Calculations on tetragonal KPaSe2S (P4/mmm) with r2SCAN+rVV10 yield a volume of 31.1 Å³ per atom.
With r2SCAN, we obtain for orthorhombic La4Sn (Imma) a volume of 32.4 Å³ per atom.
Calculations on triclinic KAg2(SeO3)2 (P-1) with r2SCAN yield a volume of 15.9 Å³ per atom.
Calculations on Sr3Ir2H12 (P-3m1) with r2SCAN yield a volume of 11.7 Å³ per atom.
Calculations on rhombohedral Zr3TaCo8 (R3m) with r2SCAN yield a volume of 13.7 Å³ per atom.
With r2SCAN, we obtain for orthorhombic TiW3 (Immm) a volume of 15.8 Å³ per atom.
Calculations on cubic Ta6VPt (Pm-3) with r2SCAN yield a volume of 17.2 Å³ per atom.
With r2SCAN, we obtain for Ba2DyReO6 (Fm-3m) a volume of 14.7 Å³ per atom.
Calculations on trigonal TcBe8Al3 (P3m1) with r2SCAN yield a volume of 10.0 Å³ per atom.
With r2SCAN, we obtain for cubic Ti3Zn3O (Fd-3m) a volume of 13.2 Å³ per atom.
With r2SCAN, we obtain for triclinic Ca2LaRuO6 (P-1) a volume of 13.3 Å³ per atom.
With r2SCAN+rVV10, we obtain for rhombohedral Sc2GeAt2 (R-3m) a volume of 29.7 Å³ per atom.
Calculations on trigonal LiAg(BF4)2 (P-3m1) with r2SCAN yield a volume of 11.9 Å³ per atom.
With r2SCAN, we obtain for orthorhombic Ba2Ag5In4 (Fmmm) a volume of 26.4 Å³ per atom.
With r2SCAN+U, we obtain for rhombohedral Fr2RbV3F12 (R-3) a volume of 17.5 Å³ per atom.
With r2SCAN, we obtain for tetragonal BaRh2GeP (I4mm) a volume of 20.9 Å³ per atom.
With r2SCAN, we obtain for triclinic Ni2Pt (P1) a volume of 12.4 Å³ per atom.
With r2SCAN+rVV10, we obtain for C28H24N6NiO4S4 (P-1) a volume of 10.7 Å³ per atom.
With r2SCAN+rVV10, we obtain for monoclinic Ta4OTe9I4 (C2/c) a volume of 32.5 Å³ per atom. Experiment gives Ta4OTe9I4 (C2/c) a volume of 31.80 Å³/atom (298 K, diffraction).
Calculations on tetragonal MnPd2Pt5 (I4/mmm) with r2SCAN yield a volume of 15.0 Å³ per atom.
With r2SCAN, we obtain for orthorhombic Ti4CuGa (Cmmm) a volume of 15.8 Å³ per atom.
Calculations on Rb2CuHCl6 (I4/mmm) with r2SCAN+rVV10 yield a volume of 24.1 Å³ per atom.
With r2SCAN, we obtain for cubic Nb3Zn (Pm-3m) a volume of 17.0 Å³ per atom.
With r2SCAN, we obtain for orthorhombic Zr5Rh2Al4 (Pbam) a volume of 18.8 Å³ per atom.